Computed values

According to PET-OMat-S (machine-learned potential), WGa₂B₂ (tungsten gallium boride) (Imm2, orthorhombic) (remark: without LO-TO splitting) has a highest zone-center phonon frequency of 788 cm⁻¹.
At the PET-MAD-S 1.6 (machine-learned potential) level, ZnPb₄SSe₄ (I4mm, tetragonal) (remark: without LO-TO splitting) shows a highest zone-center phonon frequency of 232 cm⁻¹.
At the PBEsol level, InAl2As3 (P3m1) (+2.4% uniaxial strain along [0001]) (remark: without LO-TO splitting) shows a highest zone-center phonon frequency of 352 cm⁻¹.
According to r2SCAN, A15 Ti₃Ir (Pm3̄n, cubic) (remark: without LO-TO splitting) has a highest zone-center phonon frequency of 323 cm⁻¹.
At the SevenNet-0 (machine-learned potential) level, Pb₃ZrTi₂O₉ (lead zirconium titanium oxide) (P4mm, tetragonal) (remark: without LO-TO splitting) shows a highest zone-center phonon frequency of 865 cm⁻¹.
In experiments on SiC (3-layer polytype, F-43m) at ambient pressure, the highest zone-centre phonon is 795 cm⁻¹ (Raman). According to PBEsol, 4H-carborundum (at 12 GPa, started as P63mc (form 1)) (remark: without LO-TO splitting) has a highest zone-center phonon frequency of 959 cm⁻¹.
According to PBEsol, GaAl₂P₃ (gallium aluminum phosphide) (I4̄m2, tetragonal) (+1% biaxial strain in the (100) plane) (remark: without LO-TO splitting) has a highest zone-center phonon frequency of 443 cm⁻¹.
According to SevenNet-l3i5 (machine-learned potential), PbZnSeTe (P3m1, trigonal) (remark: without LO-TO splitting) has a highest zone-center phonon frequency of 176 cm⁻¹.
According to rev-vdW-DF2, a 2D form of BO₂N (remark: without LO-TO splitting) has a highest zone-center phonon frequency of 1282 cm⁻¹.
At the MACE-MPA-0 (machine-learned potential) level, Ta4C (Pm-3m) (remark: without LO-TO splitting) shows a highest zone-center phonon frequency of 538 cm⁻¹.
According to PBE, In₂AlAsSb₂ (Imm2, orthorhombic) (-4.5% biaxial strain in the (001) plane, other dimensions held) (remark: without LO-TO splitting) has a highest zone-center phonon frequency of 338 cm⁻¹.
According to PBE, Hf₂GeSiO₈ (I4̄, tetragonal) (remark: without LO-TO splitting) has a highest zone-center phonon frequency of 827 cm⁻¹.